Simulation summary

VMgCaI6 (P312), +2% biaxial strain in the (0001) plane / TM / magnetic moment 0.3 μB per atom
MnAgF6 (R-3) / r²SCAN+rVV10 / magnetic moment 0.5 μB per atom
MnRh2Ga (Fm-3m), -1.5% uniaxial strain along [001] / r2SCAN meta-GGA / magnetic moment 1.1 μB per atom
Al4Mn (Im-3m) / MVS / magnetic moment 0.0 μB per atom
Cu2MoBr6 (R-3) / r2SCAN meta-GGA (remark: doubtful: the run may have ended in a false, metastable or unconverged electronic or spin state) / magnetic moment 0.4 μB per atom
ThCr2Si2-type LaCo2P2 (I4/mmm), at 6 GPa / HSE06 hybrid DFT / magnetic moment 0.3 μB per atom [experiment: LaCo2P2 (I4/mmm) at ambient pressure: saturation moment per atom 0.16 μB]
Fe2CoGe (F-43m) / revTPSS / magnetic moment 1.3 μB per atom [experiment: saturation moment per atom 1.35 μB (polycrystal, 5 K, SQUID magnetometry at 5 T)]
Ni4CaS2O6 (P-3m1) / HSE06 hybrid DFT / magnetic moment 0.2 μB per atom
RuLaBa2O6 (R-3), +2% uniaxial strain along [11-20], other dimensions held / r2SCAN meta-GGA (remark: not the ground state) / magnetic moment 0.3 μB per atom
Cu3BaO4 (Cmmm), +1% biaxial strain in the (010) plane / PBEsol+D3(BJ) / magnetic moment 0.1 μB per atom
VCa2O4 (I4/mmm), on the lattice of Sr2VO4 / TPSS / magnetic moment 0.1 μB per atom
CuSiO3 (R-3) / HSE06 hybrid DFT / magnetic moment 0.2 μB per atom
EuC2 (I4/mmm) / PBEsol+U+SOC / magnetic moment 2.3 μB per atom [experiment: EuC2 (C2/c): saturation moment per atom 2.233 μB (ceramic, 2.5 K, vibrating sample magnetometry up to 14 T)]
AlNiCo2 (P4/mmm), at 6 GPa / BEEF-vdW / magnetic moment 0.7 μB per atom
inverse Heusler Mn2RuSn (F-43m) / HSE06 hybrid DFT / magnetic moment 2.0 μB per atom
FeMnSi8 (Cmmm) / AM05 / magnetic moment 0.0 μB per atom
MnLiCsTe2 (I-4m2), +0.8% biaxial strain in the (001) plane / r2SCAN meta-GGA (remark: not the ground state) / magnetic moment 1.0 μB per atom
AgTi (Pmma) / HISS / magnetic moment 0.9 μB per atom
MoCs2OBr5 (I4mm), -3% biaxial strain in the (001) plane / PBEsol+SOC / magnetic moment 0.1 μB per atom
IrPdO4 (Cmmm), +2.25% biaxial strain in the (001) plane / r2SCAN meta-GGA / magnetic moment 0.2 μB per atom
HfMn2Pt9 (P-3m1) / r²SCAN+SOC / magnetic moment 0.8 μB per atom
V2HfWS8 (Pmm2), on the lattice of V2TiWS8 / DFT-LDA / magnetic moment 0.1 μB per atom
AlPtRuMn (F-43m) / HSE06 hybrid DFT / magnetic moment 1.1 μB per atom
FeAsSiO (P4mm) / AM05 (remark: not the ground state) / magnetic moment 0.0 μB per atom